Computed values

At the r²SCAN+rVV10 level, LiCrS$_{2}$ (I4$_{1}$/amd, no. 141) shows a maximum atomic magnetic moment μ$_{max}$ of 2.73 μ_B, a net magnetization of 0.00 T and an energetic preference for ferromagnetism over the lowest-lying alternative ordering of -13 meV per magnetic atom. In experiments on LiCrS2 (P-3m1), the ordered moment is 2.26 μB (for Cr, powder neutron diffraction).

At the r2SCAN meta-GGA level, the europium platinum zinc germanide EuPtZn2Ge (#107) shows a shear modulus of 33 GPa and an elastic modulus of 87 GPa.

At the r2SCAN meta-GGA level, monoclinic Y$_{2}$WO$_{6}$ shows a crystal density of 6.79 g/cm^3, a signed distance to the hull of all other phases (positive above) of -52 meV/atom and an energy of cohesion of 7.02 eV per atom. Experimentally, Y2WO6 (P21/m) has a density of 6630 kg/m³.

According to r²SCAN+U, Ba$_{2}$CoMnO$_{6}$ (Pmma, no. 51) has a theoretical E$_{g}$^dir of 1.64 eV.

At the HSE06 hybrid DFT level, SrSeO$_{4}$ (Cmcm, no. 63) shows a theoretical VBM–CBM gap of 5.98 eV.

According to r2SCAN meta-GGA, Au$_{3}$In$_{2}$Bi (R-3m, no. 166) has a volume of 23.6 A^3/atom.

According to r2SCAN meta-GGA, Pt$_{5}$ZnSi (P4/mmm, no. 123) has a net magnetization of 0.00 μB per atom.

At the r2SCAN meta-GGA level, Ca6Y7Sb3O24 (P-1) shows a formation enthalpy of -3.13 eV per atom.

According to r2SCAN meta-GGA, LiCa$_{2}$Os$_{3}$ (R-3m, no. 166) has a crystal density of 10.11 g/cm^3, a signed distance to the hull of all other phases (positive above) of 24 meV/atom, an energy of cohesion of 5.00 eV per atom and a density of states at the Fermi level of 0.36 per eV per atom.

According to DFT (PBE), MgZrN$_{2}$ (I4$_{1}$/amd, no. 141) has a crystal density of 5.15 g/cm^3, a signed distance to the hull of all other phases (positive above) of -158 meV/atom and an energy of cohesion of 5.92 eV per atom.

At the r2SCAN meta-GGA level, Hf2MnOs (Fm-3m) shows a volume of 16.5 A^3/atom.

At the r2SCAN meta-GGA level, NaTaSe$_{2}$ (P6$_{3}$/mmc, no. 194) shows a volume of 20.2 A^3/atom.

At the PBEsol+DMFT at 600 K with a fixed double counting level, ZrMn$_{4}$As$_{2}$ (P4$_{2}$/mnm, no. 136) (double counting: fixed, kelvin: 600) shows a magnetic-ion PDOS normalized to the total DOS at the poorer DMFT gap edge (0 when the gap is absent or determined by a wide band) of 0.0 %.

At the rev-vdW-DF2 level, YTeI (Pmmn) shows a volume of 37.7 A^3/atom.

At the r²SCAN+U+rVV10 level, MnTcBr6 (R-3) shows a volume of 26.3 A^3/atom.

According to r²SCAN+rVV10, MnGaSb$_{2}$O$_{6}$ (P-1, no. 2) has a formation enthalpy of -1.75 eV per atom.

At the HSE06 hybrid DFT level, YbSbO$_{4}$ (Pnc2, no. 30) shows a theoretical E$_{g}$^dir of 4.22 eV and a crystal density of 7.97 g/cm^3.

At the r2SCAN meta-GGA level, Y$_{5}$Mo$_{2}$O$_{12}$ (C2/m, no. 12) shows a maximum atomic magnetic moment μ$_{max}$ of 0.22 μ_B, a net magnetization of 0.00 T and an energetic preference for ferromagnetism over the lowest-lying alternative ordering of -3 meV per magnetic atom.

According to r²SCAN+rVV10, Li$_{2}$AuBi (F-43m, no. 216) has a volume of 18.9 A^3/atom. Measurements on Li2AuBi (F-43m) find a volume of 18.38 Å³/atom (diffraction).

According to r²SCAN+rVV10, BaZnSiS$_{4}$ (Ama2, no. 40) has a crystal density of 3.46 g/cm^3, a signed distance to the hull of all other phases (positive above) of 10 meV/atom and an energy of cohesion of 4.40 eV per atom.

At the HSE06 hybrid DFT level, NaCu$_{3}$TiS$_{4}$ (P-43m, no. 215) shows a theoretical E$_{g}$^dir of 3.15 eV.

According to r²SCAN+rVV10, (SF$_{2}$)(N$_{3}$S$_{3}$F$_{3}$) (P1, no. 1) has a formation enthalpy of -0.56 eV per atom.

At the r²SCAN+rVV10 level, Na$_{2}$C$_{6}$O (P-3m1, no. 164) shows a formation enthalpy of -0.32 eV per atom.

According to r2SCAN meta-GGA, K$_{3}$Ca$_{2}$Cm$_{3}$S$_{8}$ (R-3m, no. 166) has a formation enthalpy of -2.14 eV per atom.